Compound & Space group & System & Theory & Remark & Result & experiment \\
\hline
Sr3CaZn2 & P4mm & - & MACE-MPA-0 (machine-learned potential) & - & formation energy -0.14 eV/atom & - \\
CaRuFeSi$_{2}$ & I-4m2 & substitutional Co on the Fe site (Co$_{\mathrm{Fe}}$), substituted fraction x = 1/5 & MACE-MPA-0 (machine-learned potential) & - & substitution energy -0.50 eV & - \\
YPd$_{5}$Al$_{2}$(100) slab & I4/mmm & 10.2 Å thin film & HSE06 & doubtful: it includes the strain energy of another functional's geometry & surface energy 1.58 J/m2 & - \\
BaIrNiSi$_{2}$(100) slab & I-4m2 & 4.0 Å thin film & PBEsol & doubtful & density of states within about 0.2 eV of the Fermi level 0.623 states/eV per atom & - \\
La$_{6}$RhCo$_{2}$(11-20) slab & P-31m & 13.9 Å thin film & r2SCAN & - & work function 2.57 eV & - \\
Sc4GeS3 & - & (100) film, about 8 Å thick, with In for the outermost Sc & HSE06 & - & density of states within about 0.2 eV of the Fermi level 0.186 states/eV per atom & - \\
Ti2CuAl3 & P63/mmc & neutral Ti-on-Al antisite, 36-atom cell & PBEsol & - & density of states within about 0.4 eV of the Fermi level 0.825 states/eV per atom; spin polarisation near the Fermi level -7.42 %; net spin moment of the cell 4.787 μB; largest spin moment on one atom 0.382 μB & - \\
Sc2PAs & R-3m & (11-20) surface, 3.8 Å film & PBEsol & - & ionization potential 4.64 eV & - \\
La$_{4}$SnPb$_{3}$O$_{4}$ & I4mm & - & PBEsol & - & highest zone-centre vibration of the computed cell 497.5 cm⁻¹; energy of mixing from LaSnO and LaPbO in the P4/nmm structure 1.567 meV/atom & - \\
CaRuAsF(101) slab & P4/nmm & 10.8 Å thin film & r2SCAN & - & surface energy 1.18 J/m2 & - \\
CdHg$_{4}$S$_{5}$ & Cm & - & Stillinger-Weber (force field) & - & shear modulus (Hill average) 27.22 GPa; Young's modulus (Hill average) 71.91 GPa; Poisson's ratio (Hill average) 0.321; longitudinal speed of sound in a polycrystal 3.808 km/s; transverse speed of sound in a polycrystal 1.955 km/s; elastic Debye temperature 222.7 K & - \\
Cu$_{2}$AsCl(11-20) slab & P3m1 & 5.0 Å thin film & BLYP & - & electron affinity 4.38 eV & - \\
Pt5Ni4 & I4/mmm & - & PBEsol & - & magnetic moment 0.47 μB/atom & - \\
GaAlAsSb(010) slab & Pmc2$_{1}$ & 7.2 Å thin film & HSE06 & - & computed smallest direct gap 1.069 eV & - \\
MgLaNiAl & - & slab model of the (110) surface, thickness ≈ 8 Å, indices referred to the ordered cell, In substituted for the outermost Al & WC & - & computed band gap 0.00 eV & - \\
LaMnTiGe$_{2}$ & I-4m2 & - & PBEsol & - & lowest optical phonon at the zone centre (negative if imaginary) 106.8 cm⁻¹ & - \\
Li$_{4}$SeO$_{5}$(001) slab & C2/c & 11.6 Å thin film & TASK & - & computed smallest direct gap 4.619 eV & - \\
ZrCo$_{2}$P$_{2}$(100) slab & I4/mmm & 3.7 Å thin film & HSE06 & doubtful & work function 4.60 eV & - \\
MgLaCu2Si2 & C2/m & - & PBEsol & doubtful: it relaxed to a cell whose proportions differ from the given one's by over 8% & density of states within about 0.4 eV of the Fermi level 0.357 states/eV per atom & - \\
ScZnIn & P63mc & - & MACE-MPA-0 (machine-learned potential) & - & bulk modulus 72 GPa & - \\
Pb3O4 & P42/mbc & Sb substituting for Pb (6-fold site), 1 in 12 & HSE06 & - & computed widest gap near the Fermi level 1.284 eV; computed gap between filled and empty levels 0.000 eV & undoped Pb3O4 (P42/mbc): band gap = 2.1 eV (powder, optical) \\
Ta$_{5}$W(010) slab & Cmmm & 13.9 Å thin film & PBEsol & - & work function 4.85 eV & - \\
ScNi$_{8}$Au$_{3}$ & R3m & neutral Sc-on-Au antisite (Sc$_{\mathrm{Au}}$) (next to 3 Au, 12 Ni and 1 Sc), relative to the pure elements, supercell of 36 atoms & HSE06 & doubtful: it includes the strain energy of another functional's geometry & formation energy -2.48 eV & - \\
NiAlGe(110) slab & F-43m & 9.9 Å thin film & LDA & doubtful: it includes the strain energy of another functional's geometry & surface energy 1.61 J/m2 & - \\